DFT results

Task: estimate the SevenNet-0 (machine-learned potential) result for a barium atom occupying a potassium lattice site (Ba_{K}) (10-fold site) in Hg1 K4 P2 (space group R-3m, rhombohedral) (1/16 substitution).
Answer: energy of substitution -1.04 eV

Q: What does PET-MAD-S 1.6 (machine-learned potential) give for TiTa2Si6 (space group C222)?
A: The cell volume per atom is 14.1 A^3/atom.

Task: estimate the LDA result for the neutral aluminum vacancy (V_{Al}) (site 3 of 3) in Al3 Ga1 O6 (space group R3, rhombohedral) (40-atom supercell).
Answer: total magnetic moment per cell 3 μ_B and maximum site-projected spin moment 0.424 μ_B

Task: estimate the PBEsol result for the (110) surface of IrO2 (space group Pa-3) (6.9 Å film).
Answer: E_surf 2.20 J m⁻²

Q: What does PBEsol give for Cu1 S2 Zn1 (space group P3m1, trigonal) (+2% biaxial strain in the (0001) plane)?
A: The DOS within ~0.4 eV of E_F is 0.514 states/eV per atom.

Q: What does PET-OMat-S (machine-learned potential) give for Ga1 In1 Te5 (space group I-4, tetragonal)?
A: The arithmetic mean of the Voigt and Reuss shear moduli is 10.57 GPa, the Hill Young's modulus E_H is 24.19 GPa, the highest zone-center phonon frequency of the computed cell is 199.4 cm⁻¹, the mixing enthalpy with respect to I4/m Ga2Te5 and I4/m In2Te5 is 5.993 meV per atom, the Voigt-Reuss-Hill Poisson ratio ν_VRH is 0.145 and the polycrystalline P-wave velocity is 2.158 km s⁻¹.

Q: What does PET-MAD-S 1.6 (machine-learned potential) give for a (001)-oriented germanium surface (10.0 Å thick hydrogen-passivated film)?
A: The γ (relative to bulk and molecular H2) is 0.722 J m⁻².

Q: What does r2SCAN give for a (010)-oriented Hf2 N4 Ti1 Zr1 surface (space group C2/m, monoclinic) (4.7 Å thick film)?
A: The mean nearest-neighbour (NN) spacing is 2.071 angstrom, the vertical distance between the film's topmost and bottommost nuclei is 3.244 angstrom and the shortest nearest-neighbor distance is 1.899 angstrom.

Q: What does HSE06@PBE give for O8 Si3 Sn1 (space group P2/m, monoclinic)?
A: The calculated largest energy gap near the Fermi level is 4.647 eV and the calculated gap between the highest occupied and lowest unoccupied levels is 4.647 eV.

Q: What does PBEsol give for a (110) slab of indium arsenide (≈11 Å thick, As → N substitution at the outermost As sites)?
A: The work function Φ is 4.57 eV.

Q: What does PBE+D3(BJ) give for a sheet of BiSb7Te12 (space group R3m) (1 layer)?
A: The mean nearest-neighbour (NN) spacing is 3.013 angstrom, the thickness t measured between outermost atomic centres is 7.433 angstrom and the unit-cell edge length a is 8.478 angstrom.

Experimentally, ZrO2 (P21/c) has a volume of 11.88 Å³/atom (diffraction).
Q: What does LDA give for m-zirconia?
A: The cell volume per atom is 11.3 A^3/atom.

Q: What does r2SCAN give for a sheet of 1T-Sc2CCl2 (space group P-3m1) (1 layer)?
A: The valence band maximum below the vacuum level is 6.13 eV.

Q: What does PBEsol give for a bismuth atom occupying a silicon lattice site (Bi_{Si}) (next to 8 Ni and 3 Pt) in Ni5 Pt3 Si4 (space group P3m1, trigonal) (8.33% Bi doping)?
A: The DOS within ~0.4 eV of E_F is 0.407 states/eV per atom.

Q: What does PBEsol give for a neutral Sb vacancy (site 2 of 2) in a sheet of GeSb2Te4 (28-atom cell, from the pure elements) (remark: doubtful: it includes the strain energy of another functional's geometry)?
A: The ΔE_f is 1.68 eV.

Q: What does PBE+D3(BJ) give for neutral tellurium on the selenium site (Te_{Se}) (site 1 of 6) in Sb4 Se3 Te3 (space group Pm, monoclinic) (40-atom supercell) (remark: doubtful: the result may have an error that comes from the set-up or the analysis)?
A: The mean radial shift ⟨Δr⟩ of the defect's first neighbours (negative if inward) is 0.019 angstrom.

Q: What does PET-MAD-S 1.6 (machine-learned potential) give for wurtzite-derived zinc silicon nitride?
A: The cell volume per atom is 10.3 A^3/atom.

Q: What does LDA give for an atomically thin sheet of S1 Se1 Sn1 Zn1 (space group R3m, rhombohedral) (2L) (remark: doubtful)?
A: The E_vac − E_CBM is 4.05 eV.

Q: What does PBEsol give for the (11-20) surface of GaAl4As3Sb2 (space group R3m) (8.3 Å film)?
A: The valence band maximum below the vacuum level is 5.06 eV.

Q: What does PBE give for a sulfur atom occupying a selenium lattice site (S_{Se}) (site 3 of 3) in a sheet of arsenic triselenide (1/18 substitution)?
A: The E_vac − E_CBM is 4.55 eV.

Task: estimate the SCAN result for a neutral Al vacancy (site 1 of 6) in Al6PAs3Sb2 (space group Pmm2) (24-atom cell, from the pure elements) (remark: doubtful: it includes the strain energy of another functional's geometry).
Answer: ΔE_f 4.14 eV

Task: estimate the HSE06 result for a (11-20)-oriented Pb1 S1 Sn1 Te1 surface (space group R3m, rhombohedral) (8.6 Å thick film).
Answer: calculated electronic band gap 1.30 eV

Q: What does PET-OMAD-S (machine-learned potential) give for Ge1 Pd4 Si1 (space group C2/m, monoclinic) (remark: doubtful)?
A: The bulk modulus B is 162 GPa.

Q: What does PBE+D3(BJ) give for a (100)-oriented Al2 As1 B1 P2 surface (space group Imm2, orthorhombic) (5.5 Å thick film)?
A: The E_vac − E_CBM is 5.12 eV.